Calculated properties

ZrO2 [Pca21]
functional: DFT-LDA
mean atomic volume: 10.9 Å³ per atom
measured: volume 11.28 Å³/atom (diffraction)

As₂Au₂Sr [No. 129]
functional: GGA-PBEsol
density of states N(E) averaged over approximately EF ± 0.2 eV: 0.373 states/eV per atom

O₆Pb₂SnZr [No. 123]
functional: GGA-PBE
remark: doubtful
harmonic mean of the directional hole effective masses: 1.701 m_0

In₃SSeTe [No. 8], external pressure of 4.5 GPa
functional: HSE06@PBE
computed bandgap energy: 0.88 eV

Ga3P2As [Imm2], +2.4% uniaxial strain along [001], other dimensions held
functional: r²SCAN
harmonic mean of the directional hole effective masses: 0.180 m_0
strain energy per atom: 4.945 meV atom⁻¹
σ (uniaxial, tension positive): 3.144 GPa

ordered HgS₀.₅Te₀.₅ [No. 156], ε = +2% along [0001], all other strain components zero
functional: Stillinger-Weber (force field)
strain energy per atom: 2.906 meV atom⁻¹
σ (uniaxial, tension positive): 1.599 GPa

AlNi₄Y [No. 187], -1% biaxial strain parallel to (101̄0)
functional: SevenNet-0 (machine-learned potential)
strain energy per atom: 2.046 meV atom⁻¹
mean biaxial stress (tension positive): -2.337 GPa

Cd4ZnTe5 [Cm], -1.5% biaxial strain in the (001) plane
functional: GGA-PBEsol
electron band mass: 0.06 m_0